Simulation summary

Task: estimate the r2SCAN meta-GGA result for Be3P2 in P-421m.
Answer: calculated E_g^dir 0.17 eV

Q: What does HSE06 hybrid DFT give for Cs2ZnPb in Cmcm, orthorhombic?
A: The calculated E_g^dir is 0.70 eV and the calculated fundamental gap including spin–orbit effects is 0.66 eV.

Q: What does r2SCANh give for Cs2BiCu3S4 in C2/m, monoclinic?
A: The calculated E_g^dir is 2.24 eV, the mass density is 5.02 g/cm^3 and the energy above the lowest-energy combination of other phases is 36 meV/atom.

Q: What does HSE06 hybrid DFT give for K3LiGe2Si2 in Pnma, orthorhombic?
A: The calculated E_g^dir is 1.95 eV and the calculated fundamental gap including spin–orbit effects is 1.95 eV.

Task: estimate the r2SCAN meta-GGA result for Ba4CuInBi4 in Cm, monoclinic.
Answer: calculated E_g^dir 0.08 eV

Q: What does r2SCAN meta-GGA give for ilmenite-type NaBiO3?
A: The calculated E_g^dir is 1.85 eV.

Task: estimate the HSE06 hybrid DFT result for ScAlCO in R-3m, rhombohedral.
Answer: calculated E_g^dir 2.43 eV

Q: What does HSE06 hybrid DFT give for BeMn3O4 in I-42m, tetragonal?
A: The calculated E_g^dir is 2.67 eV, the mass density is 4.43 g/cm^3 and the energy above the lowest-energy combination of other phases is 62 meV/atom.

Task: estimate the r2SCAN+rVV10 result for CuGa2RhS5 in Pm, monoclinic.
Answer: calculated E_g^dir 1.13 eV

Task: estimate the r2SCAN+U result for BiFe3O6 in Pc, monoclinic.
Answer: calculated E_g^dir 1.73 eV

Task: estimate the HSE06 hybrid DFT result for Al3Sn2F17 in Cm, monoclinic.
Answer: calculated E_g^dir 6.06 eV

Task: estimate the r2SCAN+U+rVV10 result for MnSnVO6 in P2/c, monoclinic.
Answer: calculated E_g^dir 0.60 eV

Q: What does HSE06 hybrid DFT give for Cd3IrO6 in R-3, rhombohedral?
A: The calculated E_g^dir is 1.72 eV, the mass density is 7.76 g/cm^3 and the energy above the lowest-energy combination of other phases is 29 meV/atom.

Task: estimate the r2SCAN meta-GGA result for Ga2SiO5 in P321, trigonal.
Answer: calculated E_g^dir 3.92 eV

Task: estimate the B3LYP result for Ca3TbAlTi3O12 in Ibca, orthorhombic (remark: 4f levels left out).
Answer: calculated E_g^dir 4.40 eV and calculated fundamental gap including spin–orbit effects 4.40 eV

Task: estimate the r2SCAN meta-GGA result for CuZrO3 in P21/c, monoclinic.
Answer: calculated E_g^dir 1.08 eV

Task: estimate the HSE06 hybrid DFT result for SrMnO2 in P63mc, hexagonal.
Answer: calculated E_g^dir 3.04 eV

Task: estimate the r2SCANh result for Be7B2C3 in P63mc, hexagonal.
Answer: calculated E_g^dir 2.02 eV, mass density 2.45 g/cm^3 and energy above the lowest-energy combination of other phases 93 meV/atom

Task: estimate the HSE06 hybrid DFT result for Cs4VS4 in P42/nmc, tetragonal.
Answer: calculated E_g^dir 2.06 eV

Q: What does r2SCAN+rVV10 give for ZrSnF6 in Cmce, orthorhombic (treated as non-magnetic)?
A: The calculated E_g^dir is 3.94 eV.

Q: What does r2SCAN meta-GGA give for AgGaSiO5 in Pc, monoclinic?
A: The calculated E_g^dir is 1.45 eV.

Q: What does r2SCAN+U+rVV10 give for CuO in C2/c, monoclinic?
A: The calculated E_g^dir is 1.35 eV.

Q: What does HSE06 hybrid DFT give for Na2AgSiO4 in P4/nmm, tetragonal?
A: The calculated E_g^dir is 1.99 eV, the mass density is 3.56 g/cm^3 and the energy above the lowest-energy combination of other phases is 155 meV/atom.

Q: What does r2SCAN+rVV10 give for BaB2C2 in I4/mcm, tetragonal?
A: The calculated E_g^dir is 0.27 eV.

When BiB3O6 (C2) is measured, the band gap is 4.55 eV (single crystal) and the density is 5.033 g/cm³ (α, single crystal).
Task: estimate the r2SCANh result for α-BiB3O6 in C2.
Answer: calculated E_g^dir 5.80 eV, calculated fundamental gap including spin–orbit effects 4.81 eV, mass density 4.96 g/cm^3 and energy above the lowest-energy combination of other phases 13 meV/atom

Q: What does HSE06 hybrid DFT give for SrCaAlAsO6 in Cm, monoclinic?
A: The calculated E_g^dir is 3.82 eV and the calculated fundamental gap including spin–orbit effects is 3.82 eV.

Task: estimate the HSE06 hybrid DFT result for BeCN2 in P63cm, hexagonal.
Answer: calculated E_g^dir 3.50 eV

Task: estimate the HSE06 hybrid DFT result for K2TlBi2F10 in P21/c, monoclinic.
Answer: calculated E_g^dir 2.63 eV

Task: estimate the HSE06 hybrid DFT result for CaSiF6 in Fm-3m, cubic.
Answer: calculated E_g^dir 9.77 eV

Q: What does HSE06 hybrid DFT give for CaCu2Co2AuGe2O12 in Pnnn, orthorhombic?
A: The calculated E_g^dir is 1.85 eV and the mass density is 7.22 g/cm^3.

Task: estimate the r2SCAN+U result for CuCdO2 in Cmme, orthorhombic.
Answer: calculated E_g^dir 0.86 eV

Q: What does r2SCAN+rVV10 give for GeSb2Se7 in P-1?
A: The calculated E_g^dir is 1.13 eV.